Calculated properties

tantalum vanadium carbide (Ta3V3C) (space group Fd-3m, no. 227) / r2SCAN / volume per atom 14.2 Å³/atom
SiTe2 (silicon ditelluride) (space group I-43m, no. 217) / r2SCAN / volume per atom 43.2 Å³/atom
Al3H6B2C3P5O20 (space group P21) / HSE06 / volume per atom 11.8 Å³/atom
TiMnAl2 intermetallic (space group P4/mmm, no. 123) / r2SCAN / volume per atom 14.9 Å³/atom
wurtzite indium antimonide (space group P6_3mc, no. 186) / r²SCAN+rVV10 / volume per atom 34.7 Å³/atom [expt.: InSb (F-43m): volume = 33.98 Å³/atom (diffraction)]
Cu3Sb (space group I-43d) / r2SCAN / volume per atom 15.5 Å³/atom
MnFe3Co4 intermetallic (space group Im-3m, no. 229) / r2SCAN / volume per atom 11.5 Å³/atom
gadolinium tungsten oxide (Gd2W4O15) (space group P2_1/c, no. 14) / r2SCAN / volume per atom 16.3 Å³/atom